Task: estimate the DFT-r2SCAN result for ordered Ba0.5Sr0.5S3 (space group C2, #5) (1/1 SL).
Answer: hole mass (harmonic mean over directions) 0.840 m_e

Task: estimate the DFT-r2SCAN result for Hf2OsAl3 (space group P63/mmc).
Answer: lattice constant a 5.213 Å, lattice constant c 8.496 Å, density 10.43 g/cm³, mean distance to the nearest neighbour 2.737 Å and mean distance from Al to its 6 nearest neighbours 2.606 Å

Q: What does r²SCAN+D3(BJ) give for BaCuSb (space group P63/mmc) (remark: doubtful: it includes the strain energy of another functional's geometry)?
A: The formation energy is -0.82 eV per atom.

Q: What does DFT-PBEsol give for MgLaGa4 (space group F-43m)?
A: The formation energy is -0.31 eV per atom.

Task: estimate the MS-PBEl result for D022 TaAl3.
Answer: volume 15.8 Å³ per atom
As measured, TaAl3 (I4/mmm) has a volume of 15.75 Å³/atom (293 K, diffraction).

Task: estimate the DFT-r2SCAN result for Cu4Ge2Se3S3 (space group Pmm2, #25) (2/2 SL).
Answer: mean distance from S to its 4 nearest neighbours 2.292 Å

Task: estimate the SG4 result for β-PdCu.
Answer: formation energy -0.11 eV per atom
As measured, it has a formation enthalpy of -25.3 kJ/mol.

Q: What does DFT-PBEsol give for HgP2 (space group P6_3/mmc, #194)?
A: The volume is 21.3 Å³ per atom.

Task: estimate the DFT-HSE06 result for Ta2Nb2FePt (space group Cmme, #67) (1/1 SL).
Answer: formation energy -0.10 eV per atom

Task: estimate the BLYP result for TiCrAu10 (space group Pmmm, #47) (1/1 SL).
Answer: net magnetic moment 0.40 μB per atom

Q: What does DFT-PBEsol give for Zr2Ge (space group I4/mcm, #140)?
A: The density of states within about 0.4 eV of the Fermi level is 0.580 states/eV per atom, the shear modulus (Hill average) is 90.03 GPa, the Young's modulus (Hill average) is 219.3 GPa, the elastic constant C11 is 230.4 GPa, the elastic constant C12 is 73.12 GPa and the elastic constant C13 is 79.27 GPa.

Task: estimate the DFT-HSE06 result for CsRbH2Te2 (space group Pm, #6) (1/1 SL).
Answer: mean electron effective mass 0.37 electron masses